Calculated properties

[PBEsol] RbCO3 [R-3c], ε_biax = -1.2% in the (11-20) plane: volume per atom = 19.8 A^3/atom; vs experiment: unstrained RbCO3 (P21/c): volume = 15.37 Å³/atom (diffraction)